Task: estimate the OFR2 result for a neutral Sc-on-Au antisite (8-fold site) in Sc4Au3In (R-3m) (32-atom cell).
Answer: DOS within ~0.4 eV of EF 0.924 states/eV per atom

Q: What does BEEF-vdW give for Sn2Ca6NS (Fm-3m)?
A: The DOS within ~0.4 eV of EF is 0.509 states/eV per atom.

Q: What does DFT (LDA) give for La4SnSbSe2 (P2/m) (remark: doubtful)?
A: The DOS within ~0.4 eV of EF is 0.332 states/eV per atom.

Task: estimate the DFT-PBEsol result for Rb_{Ba} in BaSi2 (barium disilicide) (P6/mmm) (1-in-12 replacement).
Answer: DOS within ~0.4 eV of EF 0.530 states/eV per atom

Task: estimate the DFT (LDA) result for Sn_{In} in Bi2In2Te5 (P-3m1) (1-in-8 replacement) (remark: doubtful).
Answer: DOS within ~0.4 eV of EF 0.344 states/eV per atom

Task: estimate the DFT (LDA) result for Ni3Sb (I4/mmm).
Answer: DOS within ~0.4 eV of EF 0.837 states/eV per atom

Task: estimate the MVS result for AlFe2B2 MAB phase.
Answer: DOS within ~0.4 eV of EF 0.290 states/eV per atom, spin polarisation near the Fermi level -32.47 % and maximum site-projected spin moment 1.810 μB
In experiments on AlFe2B2 (Cmmm), the ordered moment is 1.4 μB (orthorhombic AlFe2B2 type, for Fe, neutron powder diffraction).

Q: What does SOGGA give for Si_{Ga} (10-fold site) in Ga5Mg6N (R-3c) (1-in-10 replacement)?
A: The DOS within ~0.4 eV of EF is 0.295 states/eV per atom.

Q: What does DFT-HSE06 give for Co4Y2Si3P (P4mm)?
A: The DOS within ~0.4 eV of EF is 0.297 states/eV per atom, the spin polarisation near the Fermi level is 2.69 % and the maximum site-projected spin moment is 0.904 μB.

Q: What does DFT-PBEsol give for Zr_{Ti} (13-fold site) in In2FeTi6 (P-62m) (1-in-18 replacement)?
A: The DOS within ~0.4 eV of EF is 1.206 states/eV per atom.

Task: estimate the DFT-r2SCAN result for Mg_{Sc} in ScSrSb (P4/nmm) (1-in-8 replacement).
Answer: DOS within ~0.4 eV of EF 0.983 states/eV per atom

Task: estimate the optPBE-vdW result for a neutral H interstitial in NbTi5O12 (C2/m) (36-atom cell).
Answer: DOS within ~0.4 eV of EF 0.508 states/eV per atom

Task: estimate the DFT-r2SCAN result for WMoV12 (P-1).
Answer: DOS within ~0.4 eV of EF 1.381 states/eV per atom and ΔE_mix vs. C2/m V6Mo and C2/m V6W 0.247 meV per atom

Q: What does DFT-PBEsol give for Rh_{La} (q = 0) in ZnCuRhLa (R3m) (32 atoms per supercell)?
A: The DOS within ~0.4 eV of EF is 0.510 states/eV per atom.

Q: What does PBEsol+SOC give for PtNiCoCr (Pmmm) (remark: doubtful)?
A: The DOS within ~0.4 eV of EF is 1.366 states/eV per atom, the maximum site-projected spin moment is 1.940 μB and the maximum on-site orbital magnetic moment (absolute value) is 0.029 μB.

Task: estimate the OFR2 result for TiTa3C3Si (Cm).
Answer: DOS within ~0.4 eV of EF 0.325 states/eV per atom